{"formula": "CdZnSSe", "sg": "R3m", "case": "(11-20) surface, 8.1 Å film", "measured": "Cd0.5Zn0.5S0.5Se0.5 (wurtzite, P63mc): band gap 2.43 eV (film, 300 K, optical transmission)", "xc": "PBEsol+D3(BJ)", "calculated band-gap energy [eV]": 1.7}
{"formula": "CaCdF4", "sg": "R-3m", "xc": "HSE06@PBE", "calculated band-gap energy [eV]": 6.5}
{"formula": "quartz (silicon(IV) oxide)", "sg": "P3_121, #152", "measured": "band gap 9.0 eV (quartz, approximate)", "xc": "DFT (PBE)", "calculated band-gap energy [eV]": 5.7}
{"formula": "Mo2Ta2O11", "sg": "R-3m, #166", "xc": "hybrid DFT (HSE06)", "calculated band-gap energy [eV]": 4.0}
{"formula": "B1 aluminium arsenide", "measured": "AlAs (cubic, F-43m): band gap 2.16 eV (indirect)", "xc": "RPBE", "calculated band-gap energy [eV]": 0.0}
{"formula": "V2Nb3TaC6(100)", "sg": "C2/m, #12", "case": "film thickness 9.2 Å", "xc": "DFT-LDA", "calculated band-gap energy [eV]": 0.0}
{"formula": "TiGeO4(010)", "sg": "Cmmm, #65", "case": "film thickness 16.3 Å", "xc": "HSE03", "calculated band-gap energy [eV]": 2.3}
{"formula": "AlNO4", "sg": "I-4", "case": "(100) surface, 6.9 Å film", "xc": "PBE+D3", "calculated band-gap energy [eV]": 2.3}
{"formula": "ZrHfC2(100)", "sg": "P4/nmm, #129", "case": "film thickness 9.8 Å", "xc": "DFT (PBEsol)", "calculated band-gap energy [eV]": 0.0}
{"formula": "ceria (ceric oxide)", "case": "(111) surface plane, film thickness 6.2 Å", "measured": "bulk CeO2 (cubic, Fm-3m): band gap 3.2 eV", "xc": "PBE+D3", "calculated band-gap energy [eV]": 1.9}
{"formula": "InAlGa6N8", "sg": "Pm, #6", "xc": "DFT (PBE)", "calculated band-gap energy [eV]": 1.3}
{"formula": "BiSbSTe2", "sg": "R3m, #160", "case": "nanosheet, 3L", "xc": "r2SCAN+D4", "remark": "doubtful: the gap is so narrow that the bands may be crossed or inverted", "calculated band-gap energy [eV]": 0.1}